Calculated properties

1. hexagonal La2O3 (P-3m1), -1.2% uniaxial strain along [0001]: PBEsol lattice constant a 3.922 Å, lattice constant c 5.973 Å, density 6.800 g/cm³, mean distance to the nearest neighbour 2.422 Å, shortest distance from O to its first shell of neighbours 2.355 Å, longest distance from O to its first shell of neighbours 2.694 Å; vs observed: unstrained La2O3 (P-3m1): density 6.51 g/cm³ (theoretical full density); unstrained La2O3 (hexagonal, P-3m1): a = 3.94, c = 6.13 Å
2. trigonal LiNbO3: PBEsol lattice constant a 5.133 Å, lattice constant c 13.81 Å, density 4.673 g/cm³, mean distance to the nearest neighbour 1.917 Å, shortest distance from Li to its first shell of neighbours 2.051 Å, longest distance from Li to its first shell of neighbours 2.238 Å; vs observed: a = 5.147, c = 13.862 Å (hexagonal), density 4.7 g/cm³ (point group 3m, single crystal)
3. chalcopyrite Ga0.5Al0.5As: PBEsol lattice constant a 5.671 Å, lattice constant c 11.35 Å, density 4.488 g/cm³, mean distance to the nearest neighbour 2.455 Å
4. NaMgAs (P4/nmm): PBEsol lattice constant a 4.376 Å, lattice constant c 7.119 Å, density 2.978 g/cm³, mean distance to the nearest neighbour 2.775 Å, shortest distance from Na to its first shell of neighbours 2.960 Å, longest distance from Na to its first shell of neighbours 3.634 Å; vs observed: a = 4.422 Å
5. B20 CoSi, at 3 GPa: PBEsol lattice constant a 4.369 Å, density 6.932 g/cm³, mean distance to the nearest neighbour 2.290 Å, shortest distance from Co to its first shell of neighbours 2.290 Å, longest distance from Co to its first shell of neighbours 2.688 Å, change in volume -1.192 %; vs observed: CoSi (FeSi type (B20), P213) at ambient pressure: a = 4.44 Å; CoSi (cubic, P213) at ambient pressure: density 6.65 g/cm³
6. B2 RuAl: PBEsol lattice constant a 2.976 Å, density 8.068 g/cm³, mean distance to the nearest neighbour 2.577 Å, mean distance from Ru to its 8 nearest neighbours 2.577 Å; vs observed: a = 2.992 Å (diffraction), density 7.87 g/cm³ (CsCl type (B2), theoretical density)
7. GaAlN2 (P3m1), -1.2% biaxial strain in the (0001) plane: PBEsol lattice constant a 3.110 Å, lattice constant c 5.131 Å, density 4.817 g/cm³, mean distance to the nearest neighbour 1.900 Å, shortest distance from Ga to its first shell of neighbours 1.922 Å, longest distance from Ga to its first shell of neighbours 1.957 Å
8. LiF (Fm-3m), at 10 GPa: PBEsol lattice constant a 3.863 Å, density 2.989 g/cm³, mean distance to the nearest neighbour 1.931 Å, shortest distance from F to its first shell of neighbours 1.931 Å, longest distance from F to its first shell of neighbours 1.931 Å, change in volume -10.14 %; vs observed: LiF (Fm-3m) at ambient pressure: a = 4.02 Å, density 2.635 g/cm³ (298 K)
9. chalcopyrite LiGaTe2 (I-42d): PBEsol lattice constant a 6.318 Å, lattice constant c 11.77 Å, density 4.693 g/cm³, mean distance to the nearest neighbour 2.649 Å, mean distance from Li to its 4 nearest neighbours 2.728 Å; vs observed: a = 6.338, c = 11.701 Å (chalcopyrite, 300 K, powder XRD)
10. sphalerite-type CdTe, at 2 GPa: PBEsol lattice constant a 6.400 Å, density 6.082 g/cm³, mean distance to the nearest neighbour 2.771 Å, shortest distance from Te to its first shell of neighbours 2.771 Å, longest distance from Te to its first shell of neighbours 2.771 Å, change in volume -4.246 %; vs observed: CdTe (zincblende, F-43m) at ambient pressure: a = 6.482 Å (298 K), density 5.87 g/cm³
11. zinc-blende BP (F-43m), -3% biaxial strain in the (111) plane: PBEsol lattice constant a 4.443 Å, density 3.167 g/cm³, mean distance to the nearest neighbour 1.915 Å, shortest distance from P to its first shell of neighbours 1.915 Å, longest distance from P to its first shell of neighbours 1.952 Å, strain normal to the (111) plane 0.697 %; vs observed: unstrained BP (cubic, F-43m): density 2.9 g/cm³ (298 K); unstrained BP (zincblende, F-43m): a = 4.538 Å (298 K)
12. rock-salt YS, at 1.5 GPa: PBEsol lattice constant a 5.432 Å, density 5.012 g/cm³, mean distance to the nearest neighbour 2.716 Å, shortest distance from S to its first shell of neighbours 2.716 Å, longest distance from S to its first shell of neighbours 2.716 Å, change in volume -1.386 %; vs observed: YS (Fm-3m) at ambient pressure: a = 5.466 Å, density 4.83 g/cm³
13. Heusler ScPd2Sn (Fm-3m): PBEsol lattice constant a 6.495 Å, density 9.128 g/cm³, mean distance to the nearest neighbour 2.812 Å; vs observed: a = 6.509 Å (powder X-ray diffraction)
14. TaMo (P4/nmm): PBEsol lattice constant a 3.183 Å, lattice constant c 6.458 Å, density 14.05 g/cm³, mean distance to the nearest neighbour 2.745 Å
15. wurtzite ZnTe (P6_3mc): PBEsol lattice constant a 4.280 Å, lattice constant c 7.046 Å, density 5.732 g/cm³, mean distance to the nearest neighbour 2.627 Å; vs observed: a = 4.31, c = 7.09 Å (hexagonal high-temperature form, high-temperature form, above 430 C); ZnTe (F-43m): density 5.6 g/cm³
16. AlBN2 (P3m1): PBEsol lattice constant a 2.851 Å, lattice constant c 4.669 Å, density 3.324 g/cm³, mean distance to the nearest neighbour 1.641 Å
17. Ruddlesden-Popper Ba2SnO4 (I4/mmm): PBEsol lattice constant a 4.153 Å, lattice constant c 13.16 Å, density 6.691 g/cm³, mean distance to the nearest neighbour 2.221 Å, shortest distance from Sn to its first shell of neighbours 2.072 Å, longest distance from Sn to its first shell of neighbours 2.077 Å; vs observed: a = 4.13, c = 13.27 Å; Ba2SnO4 (I4/mmm): density 6.4 g/cm³ (nanostructure, experimental, nanocrystalline powder, hydrostatic in toluene)
18. Heusler NbRu2Al, at 9 GPa: PBEsol lattice constant a 6.056 Å, density 9.632 g/cm³, mean distance to the nearest neighbour 2.622 Å, shortest distance from Nb to its first shell of neighbours 2.622 Å, longest distance from Nb to its first shell of neighbours 2.622 Å, change in volume -3.285 %; vs observed: NbRu2Al (Fm-3m) at ambient pressure: a = 6.135 Å (diffraction)
19. HfSiC2 (P3m1), [1-100] axis strained uniaxially by +1%: PBEsol lattice constant a 3.386 Å, lattice constant c 5.300 Å, density 7.318 g/cm³, mean distance to the nearest neighbour 1.948 Å, shortest distance from C to its first shell of neighbours 1.853 Å, longest distance from C to its first shell of neighbours 2.228 Å
20. IrO2 (P42/mnm), at 12 GPa: PBEsol lattice constant a 4.414 Å, lattice constant c 3.146 Å, density 12.15 g/cm³, mean distance to the nearest neighbour 1.932 Å, shortest distance from O to its first shell of neighbours 1.932 Å, longest distance from O to its first shell of neighbours 1.972 Å; vs observed: IrO2 (tetragonal, P42/mnm) at ambient pressure: a = 4.498, c = 3.154 Å, density 11.7 g/cm³ (298 K)
21. hexagonal diamond Si (P63/mmc), +0.5% uniaxial strain along [11-20]: r2SCAN lattice constant a 3.831 Å, lattice constant c 6.333 Å, density 2.311 g/cm³, mean distance to the nearest neighbour 2.351 Å, shortest distance from Si to its first shell of neighbours 2.351 Å, longest distance from Si to its first shell of neighbours 2.370 Å; vs observed: unstrained Si (Si(IV), hexagonal hP4, P63/mmc): a = 3.8, c = 6.28 Å (293 K, metastable phase); unstrained Si (diamond type, Fd-3m): density 2.33 g/cm³
22. ordered In0.5Ga0.5N (R3m), [0001] axis strained uniaxially by +2.4%: PBEsol lattice constant a 3.332 Å, lattice constant c 16.94 Å, density 6.499 g/cm³, mean distance to the nearest neighbour 2.005 Å, shortest distance from In to its first shell of neighbours 2.116 Å, longest distance from In to its first shell of neighbours 2.195 Å
23. rock-salt CaSe (Fm-3m): PBEsol lattice constant a 5.862 Å, density 3.925 g/cm³, mean distance to the nearest neighbour 2.931 Å, shortest distance from Se to its first shell of neighbours 2.931 Å, longest distance from Se to its first shell of neighbours 2.931 Å; vs observed: a = 5.91 Å (host lattice for dilute Eu2+ doping), density 3.8 g/cm³
24. anti-NiAs-type NbN: PBEsol lattice constant a 2.958 Å, lattice constant c 5.509 Å, density 8.505 g/cm³, mean distance to the nearest neighbour 2.194 Å, shortest distance from N to its first shell of neighbours 2.194 Å, longest distance from N to its first shell of neighbours 2.194 Å; vs observed: a = 2.968, c = 5.535 Å (δ', anti-NiAs type, nominal formula, NbNx); NbN (hexagonal): density 8.43 g/cm³
25. CdO (Fm-3m), (111) in-plane biaxial strain of +1.5%: PBEsol lattice constant a 4.712 Å, density 8.158 g/cm³, mean distance to the nearest neighbour 2.356 Å, shortest distance from Cd to its first shell of neighbours 2.356 Å, longest distance from Cd to its first shell of neighbours 2.356 Å, strain normal to the (111) plane -1.641 %; vs observed: unstrained CdO (Fm-3m): a = 4.695 Å (298 K); unstrained CdO (cubic, Fm-3m): density 8150 kg/m³ (298 K)
26. elpasolite Cs2NaInF6: PBEsol lattice constant a 8.871 Å, density 4.925 g/cm³, mean distance to the nearest neighbour 2.330 Å; vs observed: a = 8.905 Å (K2NaCrF6 type, Guinier powder X-ray diffraction), density 4.87 g/cm³ (K2NaCrF6 type, X-ray density)
27. AlB2-type YB2, (0001) in-plane biaxial strain of -3.6%: PBEsol lattice constant a 3.156 Å, lattice constant c 3.899 Å, density 5.457 g/cm³, mean distance to the nearest neighbour 2.104 Å, shortest distance from Y to its first shell of neighbours 2.668 Å, longest distance from Y to its first shell of neighbours 2.668 Å; vs observed: unstrained YB2 (AlB2 type, P6/mmm): density 5.05 g/cm³ (calculated from lattice parameters); unstrained YB2 (hexagonal, P6/mmm): a = 3.298, c = 3.843 Å
28. Nb3Ir (Pm-3n): PBEsol lattice constant a 5.113 Å, density 11.70 g/cm³, mean distance to the nearest neighbour 2.632 Å; vs observed: a = 5.131 Å (A15, 298 K), density 11.52 g/cm³
29. BN (Fmm2): rev-vdW-DF2 lattice constant a 2.514 Å, lattice constant b 6.575 Å, lattice constant c 4.347 Å, density 2.295 g/cm³, mean distance to the nearest neighbour 1.450 Å, shortest distance from B to its first shell of neighbours 1.450 Å; vs observed: BN (phase not stated): density 2.27 g/cm³ (theoretical full density, non-cubic form)
30. TiTaRu2 (P4/mmm): r2SCAN lattice constant a 3.105 Å, lattice constant c 6.257 Å, density 11.86 g/cm³, mean distance to the nearest neighbour 2.683 Å
31. AlB2-type TaB2, at 8 GPa: PBEsol lattice constant a 3.063 Å, lattice constant c 3.255 Å, density 12.72 g/cm³, mean distance to the nearest neighbour 1.980 Å, shortest distance from Ta to its first shell of neighbours 2.403 Å, longest distance from Ta to its first shell of neighbours 2.403 Å; vs observed: TaB2 (AlB2 type, P6/mmm) at ambient pressure: a = 3.088 Å (X-ray diffraction); TaB2 (hexagonal, P6/mmm) at ambient pressure: density 12.54 g/cm³ (theoretical density)
32. Mg3Sb2 (P-3m1), -1% uniaxial strain along [11-20]: PBEsol lattice constant a 4.561 Å, lattice constant c 7.193 Å, density 4.086 g/cm³, mean distance to the nearest neighbour 2.868 Å, shortest distance from Mg to its first shell of neighbours 2.820 Å, longest distance from Mg to its first shell of neighbours 3.244 Å; vs observed: unstrained Mg3Sb2 (hexagonal, P-3m1): density 4 g/cm³; unstrained Mg3Sb2 (α, La2O3 type, P-3m1): a = 4.582, c = 7.243 Å